{"compound": "wurtzite-derived Mg2SbN3", "space_group": "Cmc21", "system": "(001) surface", "method": "r²SCAN", "remark": "may be polar", "surface energy [J/m2]": 1.7}
{"compound": "GdO", "space_group": "P-3m1", "method": "r2SCAN+rVV10", "bulk modulus [GPa]": 98}
{"compound": "ScFeP", "space_group": "P-62m", "method": "r²SCAN", "bulk modulus [GPa]": 128}
{"compound": "MoGeSi", "space_group": "P4/nmm", "method": "r²SCAN", "density [g/cm³]": 7.19, "cohesive energy [eV/atom]": 4.86, "states at Fermi level [per eV per atom]": 0.123}
{"compound": "FeSe2", "space_group": "Pbca", "experiment": "FeSe2 (marcasite, Pnnm): density 7.12 g/cm³ (X-ray diffraction)", "method": "r2SCAN+rVV10", "density [g/cm³]": 7.37, "energy above competing phases [meV/atom]": 23, "cohesive energy [eV/atom]": 3.76}
{"compound": "LiMgCuAl", "space_group": "F-43m", "method": "r²SCAN", "density [g/cm³]": 3.46, "energy above competing phases [meV/atom]": 5, "cohesive energy [eV/atom]": 2.90, "states at Fermi level [per eV per atom]": 0.23}
{"compound": "CsTh2I5", "space_group": "P1", "method": "r2SCAN+rVV10", "volume [Å³/atom]": 41}
{"compound": "Sc2GaN", "space_group": "P6_3/mmc", "method": "r²SCAN", "density [g/cm³]": 4.58, "energy above competing phases [meV/atom]": 89, "cohesive energy [eV/atom]": 5.26, "states at Fermi level [per eV per atom]": 0.52}
{"compound": "BaCeO2(O2)", "space_group": "P4_2/mmc", "method": "r²SCAN", "volume [Å³/atom]": 15}
{"compound": "HfB2O5", "space_group": "P21/c", "method": "r²SCAN", "hole self-trapping energy [eV]": 0.72, "depth of the self-trapped hole's level [eV]": 1.90, "depth of the level of a hole self-trapped on O [eV]": 1.90}
{"compound": "Sr3BeO4", "space_group": "R-3c", "system": "(01-15) slab", "method": "r²SCAN", "remark": "may be polar", "surface energy [J/m2]": 1.1}
{"compound": "strontium hexaaluminate (SrAl12O19)", "method": "PBEsol ΔSCF, scaled to measurement", "estimated energy of Ce³⁺'s lowest 4f-5d absorption [eV]": 4.87}
{"compound": "NH4Cd2ClF4", "space_group": "Pmmn", "method": "r²SCAN", "volume [Å³/atom]": 12}
{"compound": "Zr11N12", "space_group": "R-3m", "method": "r²SCAN", "shear modulus [GPa]": 115, "Young's modulus [GPa]": 296}
{"compound": "La3Al2CrO9", "space_group": "C2", "system": "ion: O, by: vacancy, directions: 3", "method": "r2SCAN (on a learned potential's structures, which DFT didn't relax again where its forces were small, with any size correction from that potential's own relaxations)", "migration barrier for O by vacancies in all three directions [eV]": 0.85}
{"compound": "NbO(AsO4)", "space_group": "P2_12_12_1", "method": "HSE", "calculated least direct gap [eV]": 4.30}
{"compound": "CaRhGe3", "space_group": "Pm-3n", "system": "(211) slab", "method": "GGA-PBEsol", "work function [eV]": 4.0}
{"compound": "Sr3IrAsH5", "space_group": "P-6", "method": "r²SCAN", "volume [Å³/atom]": 17}
{"compound": "Ca3ZnC", "space_group": "Pm-3m", "system": "(111) surface", "method": "r²SCAN", "work function [eV]": 3.0}
{"compound": "Pa3P4", "space_group": "I-43d", "system": "(111) surface", "method": "r²SCAN", "surface energy [J/m2]": 1.4}
{"compound": "Sr16AcBi7Sc7PaO48", "space_group": "P1", "method": "HSE", "density [g/cm³]": 6.50, "energy above competing phases [meV/atom]": 13}
{"compound": "Ba17HgSb6(BO3)6", "space_group": "P31m", "system": "(10-10) slab", "method": "r²SCAN", "surface energy [J/m2]": 0.7}
{"compound": "W2Cr3Ga", "space_group": "P-3m1", "method": "revTPSS", "formation energy [eV/atom]": 0.0}
{"compound": "Fe6AlB6", "space_group": "Cmmm", "method": "r²SCAN", "bulk modulus [GPa]": 239}
{"compound": "Cd4MnTeSe4", "space_group": "I-4", "method": "r2SCAN+rVV10", "electrons' distance to the next band at their edge [eV]": 3.47, "holes' least distance to the next band, among the states near their edge [eV]": 0.00, "hole mass in the lightest direction [mₑ]": 0.73, "hole mass in the heaviest direction [mₑ]": 0.73, "distance from the holes' edge to the other spin's [eV]": 0.67, "holes' distance to the next band at their edge [eV]": 0.00}
{"compound": "LiMgCu4", "space_group": "F-43m", "method": "GGA-PBEsol", "shear modulus [GPa]": 43, "Young's modulus [GPa]": 112}
{"compound": "PtSb2(PO4)2(P2O7)2", "space_group": "R-3", "method": "r2SCAN+rVV10", "Young's modulus [GPa]": 117}
{"compound": "NaOH·H2O", "space_group": "P2_1/c", "method": "r2SCAN+rVV10", "exfoliation energy [meV/Å²]": 21.9}
{"compound": "Pb2HfO6", "space_group": "P42/mnm", "method": "r²SCAN", "density [g/cm³]": 9.38, "energy above competing phases [meV/atom]": 38, "cohesive energy [eV/atom]": 5.10}
{"compound": "FePt", "space_group": "I4_1/amd", "system": "(112) slab", "method": "r²SCAN", "work function [eV]": 5.1}
{"compound": "Ca2Ru2Al2B", "space_group": "P4/mmm", "method": "r²SCAN", "shear modulus [GPa]": 54, "Young's modulus [GPa]": 128}
{"compound": "CaHg2O2", "space_group": "R-3m", "method": "r²SCAN", "net magnetic moment [μB/atom]": 0.0}